At the HSE06@PBE level, a sheet of BiSbSe2Te [R3m] (2 layers) shows a computed band gap of 0.94 eV. In experiments on bulk BiSbSe2Te (tetradymite solid solution, R-3m), the band gap is 0.3 eV (77 K, scanning tunneling spectroscopy).
According to SevenNet-0 (machine-learned potential), Ba2 Nb1 O6 Zr1 [P4/mmm] has a volume of 14.9 Å³/atom.